Calculated properties

DFT (PBEsol) predicts that TaW3 (Cmmm) has a bulk resistivity at room temperature of 4.6 μΩ-cm. In experiments on unstrained SnCu (P63/mmc), the volume is 19.33 Å³/atom (diffraction). DFT (LDA) gives NiAs-type SnCu (uniaxial strain ε = +2% along [0001]) a mean atomic volume of 17.8 A^3/atom. GLLB-SC predicts that β-Li3Sb has an average electron effective mass of 0.36 m_e. Measurements on AgCd (Pm-3m) at ambient pressure find a band gap of 0 eV (metallic, no gap). DFT (PBE) gives AgCd (Pm-3m) (at 3 GPa) a calculated energy gap of 0.00 eV. PET-OMat-S (machine-learned potential) predicts that TiRhCoAl (P4mm) has a mean atomic volume of 13.5 A^3/atom. TPSS gives zinc blende AlP (F-43m) (+1.5% (001) biaxial strain) a direction-averaged hole mass mh (harmonic mean) of 0.355 m_e, an E(ε) − E(0) of 3.556 meV/atom and a mean in-plane stress σ∥ (positive = tensile) of 1.877 GPa. PET-OMat-S (machine-learned potential) gives B1 MgS a directionally averaged lattice thermal conductivity κL at 300 K of 14.84 W/(m K) and an average κL at 300 K (isotopically pure) of 15.50 W/(m K). When Mg (P63/mmc) is measured, the Poisson's ratio is 0.29 (>99% pure), the longitudinal speed of sound is 5.77 km/s (polycrystal, 295 K), the transverse speed of sound is 3.15 km/s and the Debye temperature is 326 K (above 30 K). DFT (r2SCAN) gives hcp Mg a (ρλ)_ab of 11.01 10⁻¹⁶ Ω m², a product of resistivity and electron mean free path along the c direction of 9.636 10⁻¹⁶ Ω m², a Poisson's ratio νH in the Hill approximation of 0.257, a polycrystalline longitudinal sound velocity of 6.274 km s⁻¹, a shear sound speed (polycrystalline) of 3.587 km s⁻¹ and an elastic-constant Debye temperature TD of 419.8 K. DFT (PBEsol) gives InAl3P2As2 (P-4m2) a ΔEf of -0.42 eV per atom. WC gives B2 ZrRu (Pm-3m) (+1.5% biaxial strain in the (001) plane) (remark: without LO-TO splitting) a highest Γ-point phonon frequency of 183 1/cm. GW (G0W0@PBE) predicts that AlBN2 (P-4m2) has a calculated energy gap of 4.52 eV. PW91 predicts that NiPtCu2 (I4/mmm) has an avg. Fermi velocity vF of 3.246 10⁵ m/s. WC gives NaN3 (R-3m) (+3% uniaxial strain along [11-20]) (remark: doubtful: the cells may differ in a second way, such as a distortion that only some of them made, so their differences needn't come from the stated change) a calculated energy gap of 4.01 eV. DFT (PBEsol) predicts that InAlP2 (P3m1) (-1.6% (0001) biaxial strain) has a strain along the (0001) plane normal of 0.875 %. DFT (r2SCAN) predicts that Nb2C (P-3m1) has a product of resistivity and electron mean free path along the c direction of 22.98 10⁻¹⁶ Ω m². In experiments on unstrained TiNiSi (Pnma), the volume is 13.19 Å³/atom (diffraction). DFT (LDA) predicts that TiNiSi (F-43m) (uniaxial strain ε = +2.4% along [001]) has a mean atomic volume of 13.8 A^3/atom.